DFT results

formula & symmetry & case & functional & remark & result & measured \\
\hline
ilmenite-type zinc metagermanate & - & +2% [1-100] uniaxial strain & GGA-PBE & - & electron effective mass 0.21 m_e & - \\
Hf2ZrBa3O9 & P4/mmm & -1.5% [001] uniaxial strain & LDA & - & electron effective mass 0.49 m_e & - \\
InBNP & P3m1 & - & GGA-PBE & - & bulk modulus 125 GPa & - \\
GaInTe2 & I4/mcm & ε_biax = +1.2% in the (001) plane & r²SCAN & without LO-TO splitting & highest zone-center phonon 225 cm-1 & - \\
PtHfS4 & P2/m & ε_biax = -2.4% in the (100) plane & GW (G0W0@LDA) & doubtful: the step to a band edge, which was taken from another method's bands, may not hold here & calculated smallest direct gap 1.512 eV & - \\
B1 caesium iodide & - & - & GGA-PBEsol & - & density 3.861 g/cm³; mean distance to the nearest neighbour 3.823 Å; lattice constant a 7.646 Å; mean distance from the I site to its 6 nearest neighbours 3.823 Å & a = 7.66 Å (β, rock-salt); CsI (Pm-3m): density 4.53 g/cm³ \\
SnTi2Pb3O9 & Pm & +1.6% [010] uniaxial strain & GGA-PBE & - & lattice constant a 6.191 Å; lattice constant b 3.925 Å; lattice constant c 9.087 Å; density 7.421 g/cm³; mean distance to the nearest neighbour 2.026 Å; shortest distance from Pb to its first shell of neighbours 2.453 Å & - \\
VAlGe2 & R3m & - & LDA & doubtful: it includes the strain energy of another functional's geometry & formation energy 0.14 eV/atom & - \\
Ga2InPSb2 & P3m1 & - & GGA-PBEsol & - & volume 27.6 Å³/atom & - \\
ZrHfCaBaO6 & I-4 & ε_biax = -1% in the (100) plane & r²SCAN & - & electron effective mass 1.18 m_e & - \\
hcp Cu & P63/mmc & - & TPSS & - & density of states within about 0.2 eV of the Fermi level 0.329 states/eV per atom; mean Fermi velocity 9.741 10⁵ m/s & - \\
CuCoGeSi & Pmc21 & +2.4% [010] uniaxial strain & AM05 & - & volume 12.9 Å³/atom & - \\
Rb4GaVF12 & P-3m1 & -3% uniaxial strain along [0001] & GGA-PBEsol & doubtful & static dielectric constant 6.7 & - \\
TaHfWC3 & Imm2 & on the lattice of TaNbWC3 & LDA & - & density of states within about 0.2 eV of the Fermi level 0.329 states/eV per atom & - \\
AlAs & P63mc & on the lattice of AlP & r²SCAN+D3(BJ) & - & lowest optical phonon at the zone centre (negative if imaginary) 59.18 cm⁻¹; mean electronic relative permittivity 7.963 & unstrained AlAs (phase not stated): electronic permittivity 8.16 (printed as refractive index squared) \\
zinc blende ZnS & - & uniaxial [111] strain of +2.4%, laterally clamped & GLLB-SC & - & calculated band gap 3.53 eV & unstrained ZnS (β, F-43m): band gap 3.66 eV \\
Mo2W5C7 & Cm & +1.2% [001] uniaxial strain & GGA-PBE & - & volume 10.6 Å³/atom & - \\
MoVS3Te & P3m1 & +1.2% biaxial strain in the (0001) plane & PBE+D3(BJ) & - & largest spin moment on one atom 0.604 μB; energy relative to the unstrained cell 3.406 meV/atom; mean in-plane stress, positive in tension 2.589 GPa & - \\
NbMnP2 & P-3m1 & - & GGA-PBE & - & density 6.035 g/cm³; mean distance to the nearest neighbour 2.395 Å; lattice constant a 3.315 Å; lattice constant c 6.064 Å; mean distance from the P site to its 6 nearest neighbours 2.445 Å & - \\
ZrCrS2 & Pmm2 & - & MACE-MPA-0 (machine-learned potential) & not the ground state & lowest optical phonon at the zone centre (negative if imaginary) 61.02 cm⁻¹ & - \\
LiMnO2 & P-1 & -4.5% biaxial strain in the (001) plane, other dimensions held & GGA-PBE & - & mean distance to the nearest neighbour 1.916 Å; shortest distance from Li to its first shell of neighbours 1.998 Å; longest distance from Li to its first shell of neighbours 2.239 Å & - \\
Se & P3121 & +1% biaxial strain in the (0001) plane & r²SCAN+D3(BJ) & doubtful: it relaxed to a cell whose proportions differ from the given one's by over 8% & energy relative to the unstrained cell 0.026 meV/atom; mean in-plane stress, positive in tension 0.197 GPa & - \\
yttrium monoaluminate & R-3c & - & SevenNet-l3i5 (machine-learned potential) & - & volume 10.4 Å³/atom & YAlO3 (P63/mmc): volume 12.34 Å³/atom (diffraction) \\
MnMg3Cs4F12 & R-3m & - & r²SCAN & - & largest spin moment on one atom 4.640 μB & - \\
ScIn2GaN4 & Cmmm & +0.75% uniaxial strain along [001] & PET-OMat-S (machine-learned potential) & - & energy relative to the unstrained cell 0.376 meV/atom; uniaxial stress, positive in tension 1.349 GPa & - \\
h-boron nitride & P63/mmc & - & HSE06@PBE & - & calculated band gap 4.82 eV & band gap 5.97 eV (h-BN, approximate) \\
CoCuAl & P3m1 & - & SevenNet-0 (machine-learned potential) & - & formation energy -0.08 eV/atom & - \\
MoSeTe & P-6m2 & - & PET-MAD-S 1.6+D3(BJ) (machine-learned potential) & - & elastic constant C44 13.38 GPa & - \\
RuZrSr2O6 & P4/mbm & +1% [110] uniaxial strain & r²SCAN & - & calculated band gap 0.00 eV & - \\
LuCsC2O6 & C2/c & uniaxial [100] strain of +2%, laterally clamped & PET-OMat-S (machine-learned potential) & - & energy relative to the unstrained cell 1.785 meV/atom; uniaxial stress, positive in tension 1.793 GPa & - \\
AlPtMo6 & Pm-3 & - & vdW-DF2 & doubtful: it includes the strain energy of another functional's geometry & formation energy -0.10 eV/atom & - \\
ZrNb2 & Fd-3m & on the lattice of ZrV2 & SCAN & - & density of states within about 0.2 eV of the Fermi level 1.266 states/eV per atom & - \\